OTl₂ (R-3m, rhombohedral) was studied in r²SCANh, where its computed least direct gap equals 1.40 eV. Within RPBE, cubic Laves phase Co₂Hf is found to have a volume of 14.0 Å³/atom. When it is measured, the volume is 13.68 Å³/atom (diffraction). Within vdW-DF2, B₂CNi₂Y (I4/mmm, tetragonal) is found to have a volume of 11.5 Å³/atom. rock-salt MnO (on the r2SCAN+U structure) was studied in RPA (remark: from α-Mn and O₂ molecules), where its formation energy equals -1.98 eV/atom. When it is measured, the formation enthalpy is -92 kcal/mol (manganosite, 298 K). Within PBE, Ga₄GePb₄S₁₂ (P-42₁c, tetragonal) is found to have a lattice constant a of 12.948 Å and a lattice constant c of 6.281 Å. Experimentally, Ga4GePb4S12 (P-421c) has a = 12.673, c = 6.128 Å. szomolnokite (FeSO₄·H₂O) (C2/c, monoclinic) was studied in r²SCAN+D4, where its lattice constant a equals 6.990 Å, its lattice constant b equals 7.569 Å, its lattice constant c equals 7.551 Å and its cell angle β equals 116.25 degrees. Experimentally, it has a = 7.086, b = 7.554, c = 7.78 Å (monoclinic kieserite type (alpha), single crystal, 293 K, C2/c setting, single-crystal XRD, on the paper's own axes). skutterudite CeP₁₂Ru₄ was studied in HSE06+D3, where its spin moment of Ce equals 0.90 μB. Within BEEF-vdW, AsBrHg₃S₄ (P6₃mc, hexagonal) is found to have a volume of 28.5 Å³/atom. CaO₄W (I4₁/a, tetragonal) was studied in r²SCAN, harmonic (remark: without LO-TO splitting), where its highest zone-center phonon frequency equals 925 cm-1. In the lab, it shows a highest zone-centre phonon of 912 cm⁻¹ (scheelite, quoted from earlier observation). Within HSE06, BaMn₂P₂ (I4/mmm, tetragonal) is found to have a volume of 22.2 Å³/atom. Experimentally, it has a volume of 21.29 Å³/atom (diffraction). sphalerite-type CdSe was studied in AM05, where its computed least direct gap equals 0.56 eV. Experimentally, it has a band gap of 1.7 eV (sphalerite, 300 K, direct). Within HSE06, CaF₃Rb (Pm-3m, cubic) is found to have a formation energy of -3.57 eV/atom. Within BEEF-vdW, CGeV₂ MAX phase is found to have a lattice constant a of 3.006 Å and a lattice constant c of 12.228 Å. When it is measured, a = 3, c = 12.25 Å (MAX phase). 1T-S₂Ti was studied in LDA, where its formation energy equals -1.39 eV/atom. As measured, it has a formation enthalpy of -1.385 eV/atom (298.15 K). chalcopyrite CuInSe₂ was studied in revPBE, where its elastic constant C33 equals 65.6 GPa, its elastic constant C44 equals 29.5 GPa and its elastic constant C66 equals 29.4 GPa. Within OFR2, chalcopyrite As₂CdGe is found to have a computed band gap of 0.00 eV. Experimentally, it has a band gap of 0.57 eV. GeNa₂S₄Sr (R3c, rhombohedral) (on the r2SCAN structure) was studied in LC-ωPBE, where its computed band gap equals 8.95 eV. Experiment gives it an optical gap of 3.8 eV (at an unstated temperature, from the absorption edge). Within r²SCANh, V (Im-3m, cubic) is found to have a lattice constant a of 2.989 Å. As measured, it has a = 3.03 Å (bcc). alpha-Al2O3 (R-3c) was studied in revPBE, where its longitudinal speed of sound equals 10.4 km/s, its transverse speed of sound equals 6.07 km/s and its Debye temperature equals 964 K. When it is measured, the longitudinal speed of sound is 10.84 km/s (corundum, isotropic polycrystalline average), the transverse speed of sound is 6.24 km/s (sapphire, single crystal, average over crystal directions) and the Debye temperature is 1034 K (corundum). B₂Nd₃Ni₁₃ (P6/mmm, hexagonal) was studied in optB88-vdW (remark: 4f moments left out), where its net magnetic moment equals 0.06 μB/atom. In the lab, B2Nd3Ni13 (phase not stated) shows a saturation moment per atom of 0.381 μB (4.2 K, at 9 T). Within BEEF-vdW, monoclinic perovskite BiMnO₃ (C2/c, monoclinic) is found to have a net magnetic moment of 0.80 μB/atom. In the lab, it shows a saturation moment per atom of 0.784 μB (monoclinic distorted perovskite, magnetization). Within PET-MAD, Reuss's bound at 300 K, on a structure that the potential relaxed and DFT didn't, CSTi₂ MAX phase is found to have a bulk modulus of 147 GPa. Experiment gives it a bulk modulus of 191 GPa (MAX phase). Within PBE, cubic BN is found to have a static dielectric constant of 7.0. Experimentally, it has a static permittivity of 7.1 (300 K, infrared reflectivity). Within r²SCANh, P₂S₈Zn₃ (P-4n2, tetragonal) is found to have a computed least direct gap of 3.42 eV. Experimentally, it has a band gap of 3.12 eV (optical).